Computed values

GaAl3O6 (R3), -3% uniaxial strain along [0001], other dimensions held by DFT-PBE -> computed smallest direct gap 4.701 eV [lab value: GaAl3O6 (alloy, R-3c): band gap = 7.88 eV (film, XPS energy-loss onset)]
hexagonal Co6Ge6Mg (P6/mmm, No. 191), +1.2% uniaxial strain along [11-20] by DFT (LDA) -> density of states within about 0.4 eV of the Fermi level 0.631 states/eV per atom
tetragonal AlN6Sc4Y (P4mm, No. 99), -2% biaxial strain in the (001) plane by DFT-PBEsol -> energy relative to the unstrained cell 11.48 meV/atom, mean in-plane stress, positive in tension -8.069 GPa
triclinic Cs4FeO3 (P-1, No. 2) by PBE+U -> net moment 0.50 μB per atom